Calculated properties

compound  space group  system  functional  remark  result  measured
NiSe2  P-3m1  +1.2% biaxial strain in the (0001) plane  HSE06+D3(BJ)  without LO-TO splitting  highest zone-center phonon frequency 294 cm⁻¹  -
Cs3KLi2P2  Pm, #6  +3.38% shear strain between [001] and [010]  r2SCAN+D4  -  calculated band gap 1.46 eV  -
ZrSiC2  P3m1, #156  at 5 GPa  DSH  -  calculated band gap 1.35 eV  -
Sr3CaN2F2  R-3m, #166  -  HSE06  -  elastic Debye temperature 386.8 K  -
1T-SnSe2  P-3m1  at 2 GPa  r2SCAN+rVV10+SOC  -  calculated band gap 0.64 eV  SnSe2 (P-3m1) at ambient pressure: band gap 1.0 eV
Mg5CdPt4Au2  I4/mmm, #139  at 15 GPa  HSE06  without LO-TO splitting  highest zone-center phonon frequency 363 cm⁻¹  -
WMoPt2  Pmmm  -  LDA  -  lowest optical phonon at the zone centre (negative if imaginary) 101.5 cm⁻¹  -
SrAg2P2  I4/mmm  -  PBEsol  -  resistivity times mean free path, ρλ (along c) 11.15 10⁻¹⁶ Ω m²  -
Ag3C3N3Te2S  Cm, #8  -  PET-MAD-S 1.6 (machine-learned potential)  -  formation energy 0.30 eV per atom  -
ceria (CeO2)  Fm-3m, #225  -4.5% biaxial strain in the (110) plane  r2SCAN  -  volume 12.8 Å³ per atom  unstrained CeO2 (Fm-3m): volume 13.18 Å³/atom (298 K, diffraction)
CuZn2AlTe4  I-42m, #121  -  r2SCAN  -  mean electron effective mass 0.13 electron masses  -
CdHgZn2Te4  Amm2, #38  -  PBEsol  -  formation energy -0.32 eV per atom  -
Ni5ZnAl2  Cmmm  -  PBEsol  -  bulk modulus 188 GPa  -
CaZn3SeTe3  R3m, #160  -  PBEsol  -  calculated smallest direct gap 1.292 eV  -
CaCdC4N4S4  C2  -  PET-OMAD-S (machine-learned potential)  -  volume 19.2 Å³ per atom  -
Ba2Ag5LaSe5S  Cm, #8  -  r2SCAN  -  mean distance from the La site to its 6 nearest neighbours 2.995 Å  -